Simulation summary

Nb4N5 (I4/m), P_N center (5-fold site), substitution level 1/20 by HSE06 -> substitution energy 3.0 eV
SnCuSb2 (I-42d) by PET-OMAD-S (machine-learned potential) (remark: without LO-TO splitting) -> top optical phonon 218 cm⁻¹
PtTiSi (P6_3mc), v_Si^× center, vs. pure elements, 36 atoms/cell by r2SCAN -> defect formation energy 3.0 eV
HgAgPS4 (I-4) by HSE06 -> volume 25 Å³ per atom
Cd2MgTe3 (Cc), (0 1 0) face, 6.9 Å slab by HSE06 -> electron affinity 3.3 eV
RuNbK2O6 (Fm-3m), v_Ru^× center, vs. pure elements, 40 atoms/cell by PBEsol -> defect formation energy 9.0 eV
YbNi2B2C (I4/mmm), Fe substituting for Ni, 10% Fe by PBEsol (remark: doubtful: the average over energy may be far from the value at the Fermi level itself, and can even change the other way) -> density of states within about 0.4 eV of the Fermi level 1.767 states/eV per atom
Ni2Mn (I4_1/amd), (0 0 1) face, 16.2 Å slab by PBEsol -> work function 4.7 eV
ScHf2Si2 (P4/mbm), Al substituting for Si, 1 in 12 by SCAN+rVV10 -> density of states within about 0.4 eV of the Fermi level 0.780 states/eV per atom
ZrHf2Al4C6 (R3m), Sn_Al center (site 3 of 4), substitution level 1/16 by BEEF-vdW -> density of states within about 0.4 eV of the Fermi level 0.129 states/eV per atom
UCuSb2 (P4/nmm), (101) surface, 3.9 Å film by r2SCAN (remark: doubtful: the cell isn't fully relaxed) -> surface energy 0.8 J/m²
Hf5S8Se2 (P3m1), Se_S^× center (site 8 of 8), 45-atom supercell by HSE06+D3(BJ) -> calculated widest gap near the Fermi level 1.335 eV, calculated gap between filled and empty levels 1.335 eV [observed: undoped HfS1.6Se0.4 (alloy, P-3m1): band gap = 1.73 eV (300 K, optical absorption edge)]